First-principles data

1. 2H-silver aluminium oxide: DFT (LDA) atomic volume 10.6 Å^3/atom; vs observed: volume 11.09 Å³/atom (diffraction)
2. Zr3Ti3Ge2Si (P-62m): r²SCAN+SOC atomic volume 17.9 Å^3/atom
3. NbPtPd$_4$ (No. 10): rev-vdW-DF2 atomic volume 15.4 Å^3/atom
4. Hf$_2$Ti$_3$ZrN$_6$ (No. 164): DFT (r2SCAN) atomic volume 10.7 Å^3/atom
5. Ti$_3$Ag$_4$ (No. 139): DFT (r2SCAN) atomic volume 16.9 Å^3/atom
6. LiIrSSe (No. 160): MS-PBEl atomic volume 21.1 Å^3/atom
7. In$_4$Al$_3$N$_7$ (No. 160): PBEsol+D3(BJ) atomic volume 13.2 Å^3/atom
8. ZnIn$_2$SnP$_4$ (No. 121): DFT (r2SCAN) atomic volume 24.2 Å^3/atom
9. TiTa$_2$W$_3$ (No. 10): EAM (force field) atomic volume 16.8 Å^3/atom
10. BeGaAlSe4 (I-4), -1.6% biaxial strain in the (001) plane: PET-OMAD-S (machine-learned potential) atomic volume 21.6 Å^3/atom
11. SrBiAsO$_6$ (No. 149): PET-OMAD-S (machine-learned potential) atomic volume 14.3 Å^3/atom
12. LaRu$_2$BGe$_2$ (No. 123): AM05 atomic volume 16.0 Å^3/atom
13. K$_3$TeO$_4$Cl (No. 215): DFT (r2SCAN) atomic volume 23.0 Å^3/atom
14. Pt4I5Br3 (P1): DFT (r2SCAN) atomic volume 32.9 Å^3/atom
15. H$_2$Pb$_2$SOI$_2$ (No. 8): r²SCAN+rVV10 atomic volume 24.6 Å^3/atom
16. CaLa2Li3 (P4/mmm): BEEF-vdW atomic volume 29.8 Å^3/atom
17. ordered MgS$_{0.8}$Te$_{0.2}$ (No. 119), (001) plane strained biaxially by +1.5%: hybrid DFT (HSE06) atomic volume 24.8 Å^3/atom
18. Ga$_4$Al$_2$N$_4$SbP (No. 8), (100) plane strained biaxially by +3%: SOGGA atomic volume 14.6 Å^3/atom
19. ordered Hf$_{0.5}$Ti$_{0.5}$NiW (No. 44): DFT (PBEsol) atomic volume 15.1 Å^3/atom
20. Ag$_4$SnBi (No. 216): HISS atomic volume 21.4 Å^3/atom
21. SnSi5C6 (Pmm2): DFT (r2SCAN) atomic volume 11.2 Å^3/atom
22. Nb2O5 (C2/m): r²SCAN+rVV10 (remark: doubtful: it relaxed to a cell whose proportions differ from the given one's by over 8%) atomic volume 16.4 Å^3/atom; vs observed: volume 14.64 Å³/atom (diffraction)
23. yttrium orthoscandate (YScO$_3$) (No. 74), pressurized to 10 GPa: DFT (PBEsol) atomic volume 11.6 Å^3/atom
24. Ba$_4$SbTe$_2$Cl (No. 139): DFT (r2SCAN) atomic volume 42.6 Å^3/atom